Calculated properties

| Formula | Symmetry | Case | Theory | Result | experiment |
|---|---|---|---|---|---|
| VTiO3 | Pm-3m | P = 4 GPa | PBE+U | density of states within about 0.2 eV of the Fermi level 0.610 states/eV per atom; spin polarisation near the Fermi level 99.98 %; largest spin moment on one atom 2.652 μB | - |
| CoNiTe2 | P-3m1 | P = 10 GPa | LDA | density of states within about 0.2 eV of the Fermi level 0.708 states/eV per atom; mean Fermi velocity 3.576 10⁵ m/s | - |
| Ru2CoCu | Pmm2 | - | WC | density of states within about 0.2 eV of the Fermi level 1.197 states/eV per atom; mean Fermi velocity 2.512 10⁵ m/s; spin polarisation near the Fermi level -22.17 %; largest spin moment on one atom 1.289 μB | - |
| alpha-MoSi2 | I4/mmm | -0.75% biaxial strain in the (110) plane | PBEsol+SOC | density of states within about 0.2 eV of the Fermi level 0.086 states/eV per atom | - |
| SnSeTe | - | sheet | GGA-PBEsol | density of states within about 0.2 eV of the Fermi level 0.622 states/eV per atom | - |
| Pb2CGe | R3m | - | GGA-PBE | density of states within about 0.2 eV of the Fermi level 0.238 states/eV per atom | - |
| NbReS4 | P-6m2 | - | GGA-PBE | density of states within about 0.2 eV of the Fermi level 0.765 states/eV per atom | - |
| fct CoPt | - | - | GGA-PBEsol | density of states within about 0.2 eV of the Fermi level 1.160 states/eV per atom; mean Fermi velocity 3.691 10⁵ m/s; spin polarisation near the Fermi level -67.27 %; largest spin moment on one atom 1.995 μB | ordered moment 1.7 μB (for Co, on a powder) |